Computed values

As measured, ZrO2 (Fm-3m) has a volume of 11.34 Å³/atom (diffraction). Within DFT-LDA, cubic ZrO2 is found to have a volume of 11 Å³/atom.

Mg2GeSe4 (Pnma) was studied in optB88-vdW, where its cell parameter a equals 13.550 Å, its b-axis lattice constant equals 7.879 Å and its c-axis lattice parameter equals 6.383 Å.

As measured, NaBePO4 (P21/c) has a refractive index of 1.55 (beryllonite, at 589 nm, mean index, approximate) and a size of the birefringence of 0.009 (beryllonite, single crystal, at 589 nm). beryllonite (NaBePO4) was studied in revPBE (remark: of the electrons alone, at long wavelengths), where its index of refraction equals 1.57 and its refractive index anisotropy (Δn) equals 0.00975.

Experimentally, BaMn2As2 (I4/mmm) has a = 4.169, c = 13.473 Å (tetragonal ThCr2Si2-type, single crystal, 293 K, single-crystal x-ray diffraction). Within HSE06+D3, BaMn2As2 (I4/mmm) is found to have a cell parameter a of 4.143 Å and a c-axis lattice parameter of 13.258 Å.

As measured, ZrW2O8 (P213) has a volume of 17.44 Å³/atom (diffraction). cubic ZrW2O8 (P213) was studied in PBE0, where its volume equals 18 Å³/atom.

Heusler Ru2MnSi (Fm-3m) was studied in PBE0, where its E_form equals -0.6 eV/atom.

Experiment gives YbP (Fm-3m) a = 5.542 Å (rock salt (NaCl type), single crystal, 300 K, X-ray diffraction). NaCl-type YbP was studied in HSE06 hybrid DFT, where its cell parameter a equals 5.628 Å.

Measurements on YbSe (Fm-3m) find a bulk modulus of 61 GPa (powder, high-pressure X-ray diffraction). Within rVV10, rock-salt YbSe (Fm-3m) is found to have a compression modulus of 54 GPa.

In the lab, CrB (Cmcm) shows a volume of 8.50 Å³/atom (diffraction). Within vdW-DF2, orthorhombic CrB is found to have a volume of 9 Å³/atom.

Measurements on SrO (Fm-3m) find a volume of 14.99 Å³/atom (diffraction). rock-salt SrO (Fm-3m) was studied in r²SCAN, at 300 K with vibrations, where its volume equals 17 Å³/atom.

Experiment gives CsLu7S11 (Cmce) a volume of 25.13 Å³/atom (293 K, diffraction). CsLu7S11 (Cmce) was studied in rVV10, where its volume equals 26 Å³/atom.

In experiments on YbTe (Fm-3m), a = 6.353 Å (NaCl type). rock-salt YbTe was studied in r²SCAN+D3, where its cell parameter a equals 6.223 Å.

In the lab, Na2O (Fm-3m) shows a volume of 14.25 Å³/atom (diffraction). Within r2SCAN meta-GGA, antifluorite Na2O is found to have a volume of 14 Å³/atom.

Rb2CuCl4 (Cmce) was studied in HSE06+D3, where its E_form equals -1.6 eV/atom.

Ba3ZnSb2O9 (P63/mmc) was studied in r2SCAN meta-GGA, where its E_coh equals 4.87 eV/atom.

Within AM05, K2Mn(SO4)2·2H2O (P-1) is found to have a spin contribution to the Mn magnetic moment of 4.16 Bohr magnetons.